Formula, Space group, System, Functional, Result, lab value
GaIn3PSb2As, "Pm, monoclinic", -, PET-OMat-S (machine-learned potential), lowest optical phonon at the zone centre (negative if imaginary) 37.89 cm⁻¹, -
Au3Ag, Pmmn, -, DFT (PBEsol), density of states within about 0.2 eV of the Fermi level 0.340 states/eV per atom, -
breithauptite (NiSb), "P6_3/mmc, hexagonal", "biaxial ε∥ = +2%, (0001) plane", DFT (r2SCAN), volume 18 Å³/atom, unstrained NiSb (P63/mmc): volume 17.28 Å³/atom (diffraction)
CaTiCl5, C2/c, -, DFT (PBEsol), volume 26 Å³/atom, -
Ga2SeS, "P6_3mc, hexagonal", "biaxial ε∥ = +1.5%, (0001) plane", HSE06@PBE, computed band gap 1.6 eV, -
Ge3Sn, "P2/m, monoclinic", -, DFT (r2SCAN), density of states within about 0.2 eV of the Fermi level 0.045 states/eV per atom, -
ScGa2In3N6, "C2/m, monoclinic", -, mBJ, computed smallest direct gap 2.582 eV, -
CoPdGeSi, "Pmn2_1, orthorhombic", -, DFT (LDA), density of states within about 0.2 eV of the Fermi level 0.323 states/eV per atom, -